Computed values

GGA-PBEsol run on GeSi2N4 (Imma), neutral Si antisite on the N site (next to 1 Ge and 3 Si), 28-atom supercell finished: mean radial displacement of the defect's first coordination shell (positive outward) = 0.219 Å, maximum host-atom displacement = 0.466 Å
GGA-PBEsol run on Sc2InGaO6 (R3), Al at the Ga position, sublattice concentration 1/4 finished: calculated largest E_g near the Fermi energy = 3.343 eV, calculated E_gap (HOMO-LUMO) = 3.343 eV
GGA-PBE run on CdHgZnS3 (P3m1), neutral Cd antisite on the Hg site, 24-atom simulation cell, with respect to the elemental phases finished: formation energy E_f = -1.04 eV
DFT-LDA run on CuAgAl2S4 (I-4) finished: E_f = -0.90 eV/atom
GGA-PBE run on FeB-type TiSi (Pnma), (100) surface, 6.5 Å film (remark: doubtful) finished: work function Φ = 2.97 eV
HSE06 hybrid DFT run on nickel(II) carbonate (R-3c) (remark: not the ground state) finished: calculated energy gap = 4.80 eV
rev-vdW-DF2 run on orthorhombic silver difluoride, atomically thin sheet, N = 2 layers finished: electronic DOS in a window of about ±0.2 eV centered on the Fermi energy = 0.560 states/eV per atom
r2SCAN meta-GGA run on H12CrN4Cl2I (C2/m) finished: calculated largest E_g near the Fermi energy = 2.946 eV, calculated E_gap (HOMO-LUMO) = 2.946 eV
PW91 run on 6H-carborundum, Al at the Si position (site 1 of 3), sublattice concentration 1/24 (remark: doubtful: it includes the strain energy of another functional's geometry) finished: substitutional energy = 1.54 eV
PBE0@PBE run on Mg2CdO3 (Immm) finished: calculated energy gap = 3.72 eV
GGA-PBEsol run on MgSn2O5(001) surface (Cmcm), 5.1 Å thick layer finished: ionisation energy = 5.92 eV
PET-OMAD-S (machine-learned potential) run on niobium metal finished: cell volume per atom = 17.5 Å^3/atom [experiment: volume = 18.56 Å³/atom (diffraction)]
GGA-PBE run on Si2CGe(11-20) surface (P3m1), 3.5 Å thick layer finished: electron affinity = 4.45 eV
GGA-PBEsol run on MoSi7C8 (R3m) finished: electronic DOS in a window of about ±0.4 eV centered on the Fermi energy = 0.121 states/eV per atom
SevenNet-l3i5 (machine-learned potential) run on Hf2Mn (Fd-3m) finished: E_f = -0.14 eV/atom
GGA-PBE run on Cd2ZnS2Se (P3m1), Au at the Zn position, sublattice concentration 1/4 (remark: doubtful: the moment doesn't fit the electron count, so bands are partly filled on this k-mesh) finished: cell spin magnetic moment = 0.554 μ_B, largest local spin magnetic moment μ_spin = 0.119 μ_B